Crystal & Symmetry & System & Theory & Remark & Result & expt. \\
\hline
ScFeGe & P-62m & - & DFT (LDA) & - & volumetric mass density 6.705 g/cm³; mean NN distance 2.491 Å; lattice constant a 6.571 Å; lattice constant c 3.446 Å; ⟨d⟩ from the Fe site to its 12 NNs 2.724 Å & a = 6.532 Å (hexagonal Fe2P-type, 2 K, neutron powder diffraction) \\
Ga$_3$As$_2$Sb & P3m1 & - & DFT-PBEsol & - & volumetric mass density 5.402 g/cm³; mean NN distance 2.480 Å; lattice constant a 4.113 Å; lattice constant c 10.09 Å; ⟨d⟩ from the Ga site to its 4 NNs 2.521 Å & - \\
CaMg$_{14}$W & P-6m2 & - & DFT-PBEsol & - & volumetric mass density 2.635 g/cm³; mean NN distance 3.007 Å; lattice constant a 6.353 Å; lattice constant c 10.17 Å; ⟨d⟩ from the W site to its 12 NNs 3.059 Å & - \\
HfTaNbC$_3$ & P-3m1 & P-3m1-ordered, unlike-pair fraction 33% & DFT-PBE & - & volumetric mass density 11.61 g/cm³; mean NN distance 2.254 Å; lattice constant a 3.201 Å; lattice constant c 15.74 Å & - \\
ordered Cd$_{0.25}$Mg$_{0.75}$Se & Amm2 & - & DFT-PBEsol & - & volumetric mass density 3.730 g/cm³; mean NN distance 2.567 Å; lattice constant a 4.293 Å; b-axis lattice constant 10.15 Å; lattice constant c 10.24 Å; ⟨d⟩ from the Se site to its 4 NNs 2.590 Å & - \\
SrNbO$_3$ & Cmcm & - & DFT-PBEsol & - & volumetric mass density 6.046 g/cm³; mean NN distance 2.145 Å; lattice constant a 3.087 Å; b-axis lattice constant 10.66 Å; lattice constant c 7.632 Å; shortest Nb–X distance (X any atom) 1.993 Å & - \\
TaSnS$_4$ & P-6m2 & - & PBE+D3(BJ) & - & volumetric mass density 5.832 g/cm³; mean NN distance 2.535 Å; lattice constant a 3.431 Å; lattice constant c 11.95 Å; ⟨d⟩ from the Sn site to its 6 NNs 2.570 Å & - \\
CsCl-type InBi & - & - & DFT-PBE & - & volumetric mass density 9.047 g/cm³; mean NN distance 3.380 Å; lattice constant a 3.903 Å; shortest Bi–X distance (X any atom) 3.380 Å & - \\
LiY$_2$Pt & Fm-3m & - & DFT-r2SCAN & - & volumetric mass density 7.246 g/cm³; mean NN distance 3.046 Å; lattice constant a 7.035 Å; ⟨d⟩ from the Y site to its 8 NNs 3.046 Å & - \\
Sr$_4$AlVO$_8$ & C2/m & - & DFT-PBE & - & volumetric mass density 5.007 g/cm³; mean NN distance 2.089 Å; lattice constant a 13.18 Å; b-axis lattice constant 3.828 Å; lattice constant c 7.644 Å; conventional-cell β 106.9 deg & - \\
MnZnTe$_2$ & R-3m & - & DFT-PBEsol & - & volumetric mass density 7.048 g/cm³; mean NN distance 2.782 Å; lattice constant a 3.891 Å; ⟨d⟩ from the Mn site to its 6 NNs 2.754 Å & - \\
Mn$_6$FeNi & Pm-3 & - & DFT-PBE & doubtful & volumetric mass density 8.614 g/cm³; mean NN distance 2.260 Å; lattice constant a 4.407 Å; ⟨d⟩ from the Mn site to its 14 NNs 2.561 Å & - \\
CdMnS2 & P-3m1 & - & DFT-PBE & not the ground state & volumetric mass density 4.972 g/cm³; mean NN distance 2.652 Å; lattice constant a 3.765 Å; lattice constant c 6.297 Å; ⟨d⟩ from the S site to its 6 NNs 2.686 Å & - \\
GeIn$_2$S$_2$Te$_2$ & Imm2 & - & DFT-r2SCAN & - & volumetric mass density 5.623 g/cm³; mean NN distance 2.593 Å; lattice constant a 5.561 Å; b-axis lattice constant 5.922 Å; lattice constant c 11.15 Å; ⟨d⟩ from the In site to its 6 NNs 2.845 Å & - \\
LiAgB$_2$Ge$_2$ & P-3m1 & - & DFT-PBE & - & volumetric mass density 5.294 g/cm³; mean NN distance 2.315 Å; lattice constant a 3.531 Å; lattice constant c 8.182 Å; ⟨d⟩ from the Ge site to its 3 NNs 2.040 Å & - \\
ZrNbGe$_2$ & Immm & - & DFT-PBE & - & volumetric mass density 7.519 g/cm³; mean NN distance 2.702 Å; lattice constant a 3.804 Å; b-axis lattice constant 4.946 Å; lattice constant c 7.733 Å; ⟨d⟩ from the Nb site to its 4 NNs 2.692 Å & - \\